DFT results

r2SCAN+rVV10 gives chalcopyrite zinc tin phosphide in I$\bar{4}$2d a bulk modulus of 76 GPa. As measured, it has a bulk modulus of 69.4 GPa (chalcopyrite, 298 K). r2SCAN predicts that face-centered cubic cobalt has a bulk modulus of 212 GPa. As measured, it has a bulk modulus of 187 GPa (fcc). r2SCAN predicts that NdIr$_{3}$Ga$_{2}$ in P6/mmm has a bulk modulus of 190 GPa. r2SCAN gives ScNi$_{2}$Si$_{3}$ in I4/mmm a bulk modulus of 150 GPa. r2SCAN+rVV10 gives SbTeSe in C2/m a bulk modulus of 26 GPa. PBEsol gives iron diboride in Pnma a bulk modulus of 333 GPa. r2SCAN gives Bi6MoO12 in R-3 a bulk modulus of 69 GPa. r2SCAN predicts that Rh$_{2}$Sn in Pnma has a bulk modulus of 198 GPa. r2SCAN+U+rVV10 gives Sr$_{2}$Cu$_{2}$O$_{5}$ in Pna2$_{1}$ a bulk modulus of 49 GPa. r2SCAN predicts that ScZr6N8 in Fm-3m has a bulk modulus of 239 GPa. r2SCAN predicts that Rb$_{2}$LiMnH$_{6}$ in P$\bar{3}$m1 has a bulk modulus of 18 GPa. r2SCAN predicts that rhombohedral bismuth ferrite in R3c has a bulk modulus of 109 GPa. When BiFeO3 (R3c) is measured, the bulk modulus is 100 GPa (powder, synchrotron XRD in a diamond anvil cell at room temperature). r2SCAN gives Cs$_{2}$SiO$_{2}$(OH)$_{2}$ in P$\bar{1}$ a bulk modulus of 24 GPa. r2SCAN gives CaPt$_{4}$Si$_{2}$ in P4$_{2}$/mnm a bulk modulus of 184 GPa. r2SCAN gives PrFe$_{4}$B$_{4}$ in P4$_{2}$/n (non-spin-polarized) a bulk modulus of 231 GPa. r2SCAN gives MnFeCo$_{2}$ in P4/mmm a bulk modulus of 205 GPa.